When CuNCO (space group Cm) (uniaxial strain ∥ [010]: +2.4%) is calculated with WC, the calculated energy gap is 2.39 eV. We ran HSE on Ti<sub>4</sub>CoAg<sub>8</sub>Al<sub>3</sub> (space group P4/mmm) (at 8 GPa) and found that its DOS within ~0.4 eV of E<sub>F</sub> is 0.376 states/eV per atom, its spin polarisation in the vicinity of the Fermi level is 8.48 % and its highest spin magnetic moment among all atomic sites is 2.024 Bohr magnetons. When wurtzite InSb (space group P6<sub>3</sub>mc) is calculated with PBEsol+D3, the atomic volume is 33.7 Å³ per atom. Measurements on InSb (F-43m) find a volume of 33.85 Å³/atom (diffraction). We ran DD-r2SCANH on NaGeP (space group R3m) and found that its calculated minimum vertical band gap is 2.427 eV. When WAg (space group Pm-3m) (at 12 GPa) is calculated with GGA-PBEsol, the atomic volume is 15.3 Å³ per atom. When tetragonal YC2 (space group I4/mmm) (-2% uniaxial strain along [110]) is calculated with HSE, the atomic volume is 13.6 Å³ per atom. Experimentally, unstrained YC2 (I4/mmm) has a volume of 13.95 Å³/atom (diffraction). We ran MACE-MPA-0 (machine-learned potential) on Cs<sub>4</sub>RbKBi<sub>2</sub> (space group P-6) and found that its G<sub>VRH</sub> is 3.67 GPa, its modulus of elasticity (Hill average) is 9.53 GPa, its highest zone-center phonon frequency of the computed cell is 94.64 cm⁻¹, its energy relative to the ordered P-6m2 structure is -1.268 meV atom⁻¹, its isotropic Poisson ratio (VRH) is 0.299 and its longitudinal sound speed in the polycrystalline material is 1.802 km s⁻¹. We ran PET-OMat-S (machine-learned potential) on Fe<sub>2</sub>Pt<sub>2</sub>PdNi<sub>2</sub> (space group C2/m) (uniaxial strain ∥ [001]: +0.5%) and found that its strain energy per atom is 0.202 meV atom⁻¹ and its σ<sub>uniaxial</sub> (tensile > 0) is 0.992 GPa. When La<sub>2</sub>Pt<sub>2</sub>Pd<sub>4</sub>B (space group I4/mmm) (+2% (001) biaxial strain, out-of-plane dimension fixed) is calculated with GGA-PBEsol, the DOS within ~0.2 eV of E<sub>F</sub> is 0.474 states/eV per atom, the strain energy per atom is 12.97 meV atom⁻¹ and the average in-plane stress (tensile positive) is 5.756 GPa. When Na<sub>2</sub>La<sub>2</sub>SbCl<sub>5</sub> (space group I4/mmm) (at 1 GPa) is calculated with r2SCAN+D3(BJ) (remark: doubtful: the gap is so narrow that the bands may be crossed or inverted), the calculated energy gap is 0.14 eV. We ran r²SCAN on double perovskite LiLa<sub>2</sub>RuO<sub>6</sub> and found that its heat of formation is -2.77 eV per atom. When TiNi<sub>2</sub>Zn (space group P4/mmm) is calculated with r2SCAN+rVV10, the DOS within ~0.2 eV of E<sub>F</sub> is 0.759 states/eV per atom and the mean Fermi velocity ⟨v<sub>F</sub>⟩ is 3.241 10⁵ m/s. When LaMgPO (space group R-3m) is calculated with GGA-PBEsol, the heat of formation is -2.08 eV per atom. We ran HSE on TiPtGe (space group P-43m) and found that its calculated energy gap is 0.00 eV. When Pd2Ag (space group I4/mmm) is calculated with GGA-PBEsol, the unit cell dimension a is 2.754 Å, the lattice constant c is 12.00 Å, the D<sub>calc</sub> is 11.71 g cm⁻³ and the nearest-neighbor distance averaged over all atoms is 2.747 Å. We ran HSE on CoAu<sub>7</sub> (space group I4/mmm) and found that its DOS within ~0.4 eV of E<sub>F</sub> is 0.243 states/eV per atom and its highest spin magnetic moment among all atomic sites is 2.095 Bohr magnetons.